First-principles data

HfRuSi2Ti (space group I-4m2), using the HfRuNiSi2 cell parameters by DFT-PBEsol (remark: without LO-TO splitting) => maximum zone-center phonon frequency (no LO-TO splitting) 660 cm-1
CuSe7SnY3 (space group P6_3) by DFT-r2SCAN => theoretical lowest direct bandgap 1.371 eV
YMoGe (space group P4/nmm) by SevenNet-l3i5 (machine-learned potential) => volume per atom 20 Å^3/atom
CuMoTiZr (space group F-43m) by DFT-HSE06 (remark: doubtful: it includes the strain energy of another functional's geometry) => formation energy 0.0 eV per atom
N2OTiZr (space group C2/m) by DFT-PBEsol => lowest zone-center optical phonon frequency (negative if imaginary) 149.1 cm-1
CrIr3Mn3V (space group P-6m2), +1% strain applied along the [11-20] axis by DFT-r2SCAN (remark: without LO-TO splitting) => maximum zone-center phonon frequency (no LO-TO splitting) 280 cm-1
As2Bi3La6Sb (space group C2/m), pressure: 1.5 GPa by DFT-r2SCAN => lattice parameter a 19.85 Å, b 4.542 Å, c lattice constant 9.124 Å, crystal density 7.192 g/cc, average nearest-neighbour interatomic distance 3.158 Å, shortest La–X distance (X in the first shell) 3.104 Å
platinum disulphide (space group P6_3mc) by r2SCAN+D3(BJ) => isotropic average of the lattice thermal conductivity tensor at room temperature 99.17 W/m·K, lattice contribution to the thermal conductivity normal to the c axis at room temperature 147.0 W/m·K, κ_L along the c axis at room temperature 3.547 W/m·K, isotopically pure lattice thermal conductivity κ_pure at room temperature, averaged over x, y and z 104.3 W/m·K [experiment: PtS2 (P-3m1): thermal conductivity 85.6 W/(m K) (film, 4 nm, in the basal plane, 295 K, optothermal Raman)]